compound & space group & case & expt. & theory & remark & result \\
\hline
C15 MgZn2 & Fd-3m & - & MgZn2 (ε): formation enthalpy -32.7 kJ/mol & r2SCAN meta-GGA & - & ΔEf -0.15 eV per atom \\
Sb2Se2Te & R3m & -2% uniaxial strain along [0001] & - & PET-OMat-S+D3(BJ) (machine-learned potential) & - & strain energy per atom 0.967 meV per atom; longitudinal stress in uniaxial tension (+) or compression (−) -0.547 GPa \\
rock-salt ScS & Fm-3m & +2.4% uniaxial strain along [110] & unstrained ScS (Fm-3m): volume 17.23 Å³/atom (diffraction) & DFT-LDA & - & mean atomic volume 16.7 A^3/atom \\
Zn₃S₂Te & I4̄m2, no. 119 & (001)-plane biaxial strain: +1.2% & - & PET-OMat-S (machine-learned potential) & - & strain energy per atom 1.489 meV per atom; mean in-plane stress σ∥ (positive = tensile) 0.853 GPa \\
AlZn₂PdLa & Imm2, no. 44 & - & - & BEEF-vdW & - & electronic density of states near the Fermi level (within about 0.2 eV) 0.710 states/eV per atom \\
AuLuGe & P6₃mc, no. 186 & uniaxial strain ∥ [11̄00]: +2%, transverse dimensions constant & unstrained AuLuGe (P63mc): resistivity 90 μΩ cm (polycrystal, 300 K) & GGA-PBEsol & doubtful & intrinsic resistivity at 300 K 66.1 micro-ohm cm \\
NbCu₃Se₂Te₂ & Cmm2, no. 35 & - & - & GW (G0W0 from r2SCAN) & - & computed energy gap 1.75 eV \\
SrBaPBr & R3m, no. 160 & - & - & PET-OMAD-S (machine-learned potential) & without LO-TO splitting & highest-frequency Γ mode without LO–TO splitting 237 1/cm \\
W₂VCN₂ & C2, no. 5 & external pressure of 5 GPa & - & r2SCAN meta-GGA & - & a 6.218 angstrom; lattice parameter b 4.905 angstrom; c 3.951 angstrom; theoretical density 13.22 g/cm3; average nearest-neighbour interatomic distance 2.125 angstrom; smallest first-neighbour distance of carbon 2.129 angstrom \\
RuTaAs & F4̄3m, no. 216 & - & - & DFT-LDA & - & computed minimum direct energy gap 1.093 eV \\
GaNi₄Y & Cmmm, no. 65 & - & - & MS1 & - & ΔEf -0.48 eV per atom \\
Pd₅TiSb & P4/mmm, no. 123 & - & - & r2SCAN meta-GGA & - & ab-plane electron-phonon resistivity at 300 K 37.28 micro-ohm cm; 300 K lattice-scattering resistivity along c 64.91 micro-ohm cm; dimensionless electron–phonon coupling λel-ph 0.184; average distance an electron travels between collisions at 300 K 10.37 nm \\
Mn₃MgSeSTe₂ & Pm, no. 6 & - & - & MACE-MPA-0 (machine-learned potential) & not the ground state & ΔEf -0.51 eV per atom \\
Hg₂Cd₂SnSe₅ & I4̄m2, no. 119 & - & - & r2SCAN+SOC & - & mean atomic volume 30.7 A^3/atom \\
SnGaZn₄Sr₂Ge₂ & Amm2, no. 38 & - & - & PET-OMAD-S (machine-learned potential) & - & ΔEf -0.39 eV per atom \\
Sn₂CuNiCo & P3m1, no. 156 & (112̄0)-plane biaxial strain: -1% & - & r2SCAN meta-GGA & - & wavenumber of the lowest-lying optical phonon at the Brillouin zone centre (negative if imaginary) 106.9 1/cm \\
RhMgCsCl₆ & P312, no. 149 & - & - & GGA-PBEsol & without LO-TO splitting & highest-frequency Γ mode without LO–TO splitting 339 1/cm \\
Al₅As₂Sb₃ & R3m, no. 160 & - & - & r2SCAN meta-GGA & - & ΔEf -0.37 eV per atom \\
Au₆BSn₂ & Fm3̄m, no. 225 & - & - & r2SCAN+rVV10 & - & mean atomic volume 18.1 A^3/atom \\
AlGa₂BN₄ & P4̄2m, no. 111 & (001)-plane biaxial strain: +0.75% & - & DD-r2SCANH & - & computed minimum direct energy gap 4.703 eV \\
Ge₄TeSe₃ & R3m, no. 160 & - & - & DFT-LDA & - & GH 33.21 GPa; isotropic Young's modulus in the Voigt–Reuss–Hill (VRH) scheme 81.40 GPa; C11 114.5 GPa; C12 25.37 GPa; C13 31.38 GPa; C33 58.46 GPa \\
Ac₃KCs₂Te₆ & C2/m, no. 12 & - & - & r2SCAN+D3(BJ)-ATM & - & directional harmonic mean hole mass ⟨1/mh*⟩⁻¹ 0.534 m0 \\
Y₂C₃N₆ & C2/m, no. 12 & (001)-plane biaxial strain: -4.5% & - & HISS & without LO-TO splitting & highest-frequency Γ mode without LO–TO splitting 2207 1/cm \\
Mo₂MgO₄ & Fd3̄m, no. 227 & external pressure of 6 GPa & - & PET-OMAD-S (machine-learned potential) & without LO-TO splitting & highest-frequency Γ mode without LO–TO splitting 769 1/cm \\
L12 Ir₃Nb & - & (001)-plane biaxial strain: +2.25% & unstrained Ir3Nb (Pm-3m): volume 14.72 Å³/atom (diffraction) & r2SCAN meta-GGA & - & mean atomic volume 15.2 A^3/atom \\
rock salt SnSe & - & uniaxial strain ∥ [111]: -4.5%, transverse dimensions constant & - & optPBE-vdW & - & wavenumber of the lowest-lying optical phonon at the Brillouin zone centre (negative if imaginary) 13.93 1/cm \\
In₂HgSrGe & I4mm, no. 107 & (110)-plane biaxial strain: -2.4% & - & mBEEF & - & electronic density of states near the Fermi level (within about 0.2 eV) 0.294 states/eV per atom; strain energy per atom 5.088 meV per atom; mean in-plane stress σ∥ (positive = tensile) -1.377 GPa \\
ZnCaSSe & Pmm2, no. 25 & - & - & DFT-LDA & - & computed energy gap 1.46 eV \\
inverse perovskite InLa₃O & - & external pressure of 1.5 GPa & InLa3O (perovskite, Pm-3m) at ambient pressure: band gap 0 eV (a metal, no gap) & GGA-PBEsol & - & computed energy gap 0.00 eV \\
CrYF₆ & R3̄, no. 148 & - & - & PBEsol+SOC & - & magnetic moment 0.37 μB/atom \\
TiSe₂ & Fd3̄m, no. 227 & - & TiSe2 (P-3m1): volume 21.80 Å³/atom (diffraction) & CHGNet 0.3.0 (machine-learned potential) & - & mean atomic volume 23.3 A^3/atom \\
SnMn & P2₁3, no. 198 & - & - & r2SCAN meta-GGA & - & magnetic moment 1.77 μB/atom \\